Calculated properties

Ge₃Se₄(110) slab [C2/m], thickness t = 10.7 Å | DFT (LDA) | DOS near EF (about ±0.2 eV): 0.227 states/eV per atom
BaMgBiF(100) slab [P4/nmm], thickness t = 13.9 Å | HISS+SOC | computed electronic band gap: 1.21 eV; vs observed: bulk BaMgBiF (LaOAgS-type (1111) tetragonal, P4/nmm): band gap 0.9 eV (powder, diffuse reflectance)
SrRhBi [P2₁/m] | DFT (r2SCAN) | mean atomic volume: 30.1 Å³ per atom
YGaO₃ [C2/c], neutral gallium-on-yttrium antisite defect (GaY) (site 1 of 2), 40 atoms per supercell | LC-ωPBE | computed widest band gap in the vicinity of the Fermi level: 10.12 eV | computed energy separation between the highest filled and lowest empty states: 10.12 eV
Ta5VRhNi [Pmm2] | DFT (r2SCAN) | mean atomic volume: 16.0 Å³ per atom
WMoSe₂Te₂ [P3̄m1], substitutional bromine impurity at the tellurium site (BrTe) (site 2 of 2), sublattice concentration 1/16 | HSE06+D3(BJ) | computed energy separation between the highest filled and lowest empty states: 0.000 eV
indium bismuthide [P4/nmm] | SOGGA | DOS near EF (about ±0.4 eV): 0.356 states/eV per atom
BaTa2O6 [C2/m], (110) surface, 14.3 Å film | hybrid DFT (HSE06) | surface energy per unit area: 0.64 J m-2
TiNb2Mo4Al [R-3m], neutral Al-on-Nb antisite, 32-atom cell, from the pure elements | MS1 (remark: doubtful: it includes the strain energy of another functional's geometry) | defect formation energy: 0.06 eV
AgCu₅P [P4/mmm], neutral copper vacancy defect (VCu) (11-fold site), 28 atoms per supercell | hybrid DFT (HSE06) | DOS near EF (about ±0.4 eV): 0.254 states/eV per atom
RhAuCuZn [F4̄3m], neutral rhodium vacancy defect (VRh), 32 atoms per supercell | r²SCAN+D3(BJ) | DOS near EF (about ±0.4 eV): 0.309 states/eV per atom
Sc2AsSe [R-3m], (11-20) surface, 5.7 Å film | DFT-PBEsol | vacuum work function: 3.68 eV